GeSi3O8 (P321, no. 150), biaxially strained by +2% in the (0001) plane / rigid-ion Morse (force field) (remark: doubtful) / strain energy per atom: 6.170 meV atom⁻¹ / mean in-plane stress (negative in compression): 2.640 GPa
CdPTe3 (C2/m), -1.5% biaxial strain in the (001) plane / PBE+D3(BJ) / maximum first-shell Cd–neighbour separation r_max: 2.997 Å / ε⊥ (normal to the (001) plane): 0.813 %
Al2BiLuO6 (P4/mmm, no. 123) / HSE06@PBE / calculated lowest direct bandgap: 4.290 eV
WVN2 (P-3m1, no. 164), fixed CrWN2 cell / PET-OMat-S (machine-learned potential) (remark: without LO-TO splitting) / top zone-centre optical mode: 602 cm-1
ScGaAl2O6 (R32), R32 order with 25% unlike pairs / SevenNet-l3i5 (machine-learned potential) / V/N: 9.9 Å³ per atom
SiO2 (Pna21, no. 33), [001] axis strained by +3%, remaining dimensions unchanged / Tersoff (force field) / strain energy per atom: 5.194 meV atom⁻¹ / uniaxial stress σ (positive in tension): 3.573 GPa
Al2Ga2AuCo (R-3m, no. 166) / r2SCAN / average DOS within approximately ±0.2 eV of the Fermi level: 0.486 states/eV per atom
Cs2S3 (Cmc21, no. 36) / PET-MAD-S 1.6 (machine-learned potential) / V/N: 34.8 Å³ per atom [observed: volume 34.21 Å³/atom (diffraction)]
Ga2TeS (R-3m, no. 166) / LDA / V/N: 20.8 Å³ per atom
NiPtRhRu (Pmmm, no. 47) / PBEsol / average DOS within approximately ±0.2 eV of the Fermi level: 1.657 states/eV per atom / mean Fermi velocity ⟨vF⟩: 2.906 10⁵ m/s / near-EF spin polarization: -7.96 % / largest on-site spin moment: 0.336 Bohr magnetons
ScFeLa2O6 (R-3, no. 148), uniaxial [0001] strain of -1.5% / PET-OMat-S (machine-learned potential) / V/N: 12.6 Å³ per atom
PdAu4 (C2/m), +3% biaxial strain in the (010) plane / PBEsol / V/N: 16.8 Å³ per atom
dolomite MgCaC2O6, biaxially strained by -3.6% in the (0001) plane / PBEsol / ε⊥ (normal to the (0001) plane): 4.304 %
NbTa2Ge3 (P-3m1, no. 164) / PBEsol (remark: without LO-TO splitting) / top zone-centre optical mode: 255 cm-1
YAl3N4 (Cmmm) / PBE / minimum optical phonon frequency ω_min at the Γ point (imaginary modes negative): 128.4 cm-1
Cd2SeTe (R3m, no. 160), biaxially strained by +3% in the (0001) plane / vdW-DF2 / strain energy per atom: 10.79 meV atom⁻¹ / mean in-plane stress (negative in compression): 1.545 GPa
Pb2TiSnO6 (I4mm), +0.8% biaxial strain in the (001) plane / LDA (remark: doubtful) / reciprocal of the direction-averaged inverse hole effective mass: 0.615 mₑ
Co3BiF12 (Im-3m, no. 229) / PBE+U / unit-cell edge length a: 8.074 Å
BPO4 (I-4, no. 82), at p = 15 GPa / PBE0 / calculated lowest direct bandgap: 11.29 eV
NiCoSi4 (P4/mmm, no. 123), uniaxial [001] strain of +0.75% / AM05 / V/N: 12.6 Å³ per atom
SnGe2N4 (Imma, no. 74), biaxially strained by -2% in the (001) plane / HSE06@PBE / calculated energy band gap: 2.21 eV
WSnO5 (Pmn21, no. 31) / PBE (remark: doubtful: it includes the strain energy of another functional's geometry) / ΔEf: -1.69 eV per atom
Zn2SeTe (P3m1, no. 156) / WC / electron effective mass: 0.08 mₑ
Sn2PbBaO6 (Amm2, no. 38), (001)-plane biaxial strain: +3%, cell clamped out of plane / PBE / mean nearest-neighbour distance: 2.219 Å / shortest Ba–neighbor distance in the first coordination shell: 2.919 Å / maximum first-shell Ba–neighbour separation r_max: 3.121 Å
GeSiO4 (Cmmm, no. 65), biaxially strained by +1.5% in the (001) plane / PET-OMat-S+D3(BJ) (machine-learned potential) / strain energy per atom: 4.827 meV atom⁻¹ / mean in-plane stress (negative in compression): 5.659 GPa
AlGa4P5 (R3m, no. 160) / LAK / reciprocal of the direction-averaged inverse hole effective mass: 0.282 mₑ
D03-ordered AlFe3 / TPSS / calculated energy band gap: 0.00 eV [observed: band gap 0 eV (metallic, no gap)]
Li2CdPb (Fm-3m) / PBE / V/N: 20.1 Å³ per atom [observed: volume 18.71 Å³/atom (diffraction)]
InGa2Sb3 (P3m1, no. 156) / PBEsol / D_calc: 5.633 g/cm³ / mean nearest-neighbour distance: 2.671 Å / unit-cell edge length a: 4.412 Å / lattice parameter c: 10.84 Å / average distance from the In site to its 4 nearest neighbors: 2.769 Å
anatase TiO2 (I41/amd, no. 141), at p = 12 GPa / SevenNet-l3i5+D3(BJ) (machine-learned potential) / V/N: 10.8 Å³ per atom [observed: TiO2 (I41/amd) at ambient pressure: volume 11.36 Å³/atom (diffraction)]
Al4Te3 (R-3m, no. 166) / PBE / V/N: 24.9 Å³ per atom
Hf2NbTiO8 (P-4m2) / PBE / calculated energy band gap: 0.00 eV